Calculated properties

| compound | space group | system | method | remark | result | lab value |
|---|---|---|---|---|---|---|
| Au2HfIr | P4/mmm, #123 | - | HSE06 | doubtful: it includes the strain energy of another functional's geometry | formation energy -0.4 eV per atom | - |
| NbO4Tl | Pnc2, #30 | - | PBEsol | - | volume 13 Å³ per atom | - |
| Ga2SSe3Zn | P1, #1 | - | r2SCAN | - | formation energy -0.8 eV per atom | - |
| GaNb2Ta | P4/mmm, #123 | - | r2SCAN | - | density 10.56 g/cm³; mean distance to the nearest neighbour 2.808 Å; lattice constant a 3.389 Å; lattice constant c 5.976 Å; mean distance from the Nb site to its 14 nearest neighbours 3.009 Å | - |
| MnPt8 | I4/mmm | - | r²SCAN+rVV10 | - | computed band gap 0.0 eV | - |
| Cl6Cs2Zr | P-3m1, #164 | +1.5% [1-100] uniaxial strain | r2SCAN | - | computed smallest direct gap 4.092 eV | Cl6Cs2Zr (Fm-3m): optical gap = 4.77 eV (nanostructure, UV-visible absorption onset) |
| CaLa2Mg3 | P4/mmm, #123 | - | PET-OMat-S (machine-learned potential) | - | volume 31 Å³ per atom | - |
| AgMg2Pd2Sn | C2/m, #12 | - | PBEsol | - | volume 17 Å³ per atom | - |
| BrCl2CsHg | P21/m, #11 | - | PET-MAD-S 1.6 (machine-learned potential) | - | bulk modulus 9 GPa | - |
| InS3Y | Pnma, #62 | - | r2SCAN | - | static dielectric constant 24 | - |
| InN3Sc2 | C2/m, #12 | - | PET-OMAD-S (machine-learned potential) | - | lowest optical phonon at the zone centre (negative if imaginary) 128.7 cm⁻¹ | - |
| Pb2Sn2Se2TeS | Pmm2 | - | r2SCAN | - | volume 29 Å³ per atom | - |
| Bi2O2S | P-3m1 | -1% biaxial strain in the (0001) plane | r2SCAN | - | energy relative to the unstrained cell 1.955 meV/atom; mean in-plane stress, positive in tension -1.568 GPa | - |
| half-Heusler LuPdBi | F-43m | - | PET-OMat-S (machine-learned potential) | without LO-TO splitting | highest zone-center phonon frequency 135 cm⁻¹ | - |
| AgAuPt8 | P2/m, #10 | - | PBEsol | - | longitudinal speed of sound in a polycrystal 4.082 km/s; transverse speed of sound in a polycrystal 1.754 km/s; elastic Debye temperature 237.5 K | - |
| Ba2CuGe2Zn | P-6m2, #187 | - | TM | - | density of states within about 0.2 eV of the Fermi level 0.478 states/eV per atom | - |
| Pb3STe3Zn | R3m, #160 | - | TPSS | doubtful: it includes the strain energy of another functional's geometry | formation energy -0.3 eV per atom | - |
| CuAu-ordered In0.5Ga0.5P | P-4m2, #115 | -1% [001] uniaxial strain | rVV10 | - | volume 24 Å³ per atom | - |
| BaLaNO | R3m, #160 | - | PBEsol | doubtful | static dielectric constant 81 | - |
| C2Ge2Pb3Sn | Pmm2, #25 | biaxially strained by +1.6% in the (001) plane | PBEsol | - | density of states within about 0.2 eV of the Fermi level 0.286 states/eV per atom; energy relative to the unstrained cell 3.293 meV/atom; mean in-plane stress, positive in tension 1.355 GPa | - |
| In3N6Sc2Y | C2/m, #12 | - | PBEsol | - | static dielectric constant 46 | - |
| Li2LaInO4 | I-42m | - | HSEsol | - | elastic Debye temperature 374.7 K | - |
| beta-GaSe | - | under an applied pressure of 0.5 GPa | rev-vdW-DF2 | without LO-TO splitting | highest zone-center phonon frequency 300 cm⁻¹ | GaSe (hexagonal layered (beta), P63/mmc) at ambient pressure: highest zone-centre phonon = 306.4 cm⁻¹ (single crystal, Raman scattering) |
| LiCuAl2Te4 | I-4 | - | PBEsol | without LO-TO splitting | highest zone-center phonon frequency 356 cm⁻¹ | - |